Simulation summary

- Gd2CN2O2 in P-3m1, No. 164, biaxial ε∥ = +1.5%, (0001) plane: DD-RSH-CAM net moment 2.00 μB/atom
- MnRh5Au2 in I4/mmm: PBEsol (remark: not the ground state) net moment 0.29 μB/atom
- rutile VO2 in P42/mnm, +3% shear strain between [001] and [100]: LDA+SOC net moment 0.30 μB/atom
- Mn2CrGeS6 in R3, No. 146, uniaxial strain ∥ [0001]: +4.5%, transverse dimensions constant: PBEsol net moment 0.68 μB/atom
- NbFe2Pd8 in C2/m, No. 12: r2SCAN net moment 0.70 μB/atom
- MnFePtNi5 in P4/mmm, No. 123: r2SCAN net moment 1.34 μB/atom
- Fe3Pt8 in C2/m, No. 12: PBEsol net moment 1.02 μB/atom
- Fe4CoPd3 in P4/mmm, No. 123: BEEF-vdW net moment 1.76 μB/atom
- MnIr2Sn in Fm-3m: AM05 net moment 1.23 μB/atom
- Fe4CoSn2 in R-3m, No. 166: BEEF-vdW net moment 1.42 μB/atom
- CaFeOTe in P21/m, No. 11, biaxial ε∥ = -1%, (001) plane: r2SCAN net moment 0.00 μB/atom
- SrTi2HfO6 in P-6m2, No. 187: r2SCAN (remark: doubtful: the run may have ended in a false, metastable or unconverged electronic or spin state) net moment 0.18 μB/atom
- ZnCrF6 in R-3: r2SCAN-L net moment 0.25 μB/atom
- AuMnZrS4 in Imma: r2SCAN net moment 0.57 μB/atom
- Fe4ZnGa3 in R-3m, No. 166, uniaxial strain ε = -1.6% along [1-100]: HSE06 net moment 1.25 μB/atom
- A-gadolinium(III) oxide, biaxial ε∥ = +1%, (10-10) plane: r2SCAN net moment 2.80 μB/atom
- CuHgF5 in C2/m, No. 12: WC net moment 0.15 μB/atom
- Sc2Ru3Co in R-3m, No. 166, uniaxial strain ε = +2% along [0001]: PBEsol+SOC net moment 0.06 μB/atom
- Ta4V5 in P-3m1, No. 164, lattice fixed to that of Ta4Nb5: HSE06 net moment 1.12 μB/atom
- YUO4 in P4/mmm, No. 123: rVV10+U net moment 0.17 μB/atom
- FeCo3Au3 in Cm, No. 8, uniaxial strain ∥ [100]: +3%, transverse dimensions constant: r2SCAN net moment 1.28 μB/atom
- Cr2Cu2SbS6 in C2/m, No. 12, parallel magnetic moments: r2SCAN net moment 0.45 μB/atom
- MnZn in P4/mmm, spins parallel: r2SCAN net moment 1.85 μB/atom
- DyCuOSe in P4/nmm, No. 129, biaxial ε∥ = -0.75%, (100) plane: r2SCAN net moment 1.25 μB/atom
- MoRuCo2 in I4/mmm, No. 139, lattice fixed to that of TaRuCo2: PBEsol net moment 0.05 μB/atom
- cobalt metal (Co) in Pm-3n, No. 223: LAK net moment 1.89 μB/atom; vs measured: Co (P63/mmc): saturation moment per atom 1.751 μB
- D019 Mn3Ge, uniaxial strain ∥ [0001]: +1.5%, transverse dimensions constant: PBEsol net moment 1.14 μB/atom; vs measured: unstrained Mn3Ge (D0_22, I4/mmm): saturation moment per atom 0.23 μB (298 K, composition Mn3.4Ge)
- Sr2UCu2S5 in C2/m, No. 12, uniaxial strain ∥ [001]: +3%, transverse dimensions constant: HISS net moment 0.20 μB/atom
- Fe3Ge in Pm-3m, +1% uniaxial strain along [001]: LDA net moment 1.41 μB/atom; vs measured: unstrained Fe3Ge (Pm-3m): net moment 1.65 μB/atom (by magnetisation measurements)
- Rb4RuO4 in C2/m, No. 12: PBEsol+SOC net moment 0.22 μB/atom
- UNi2P2 in I4/mmm, No. 139, uniaxial strain ε = +2.25% along [110]: PBEsol net moment 0.35 μB/atom
- RuAg2Cu3 in P3m1, No. 156, biaxial ε∥ = -1.2%, (0001) plane: r2SCAN (remark: doubtful) net moment 0.17 μB/atom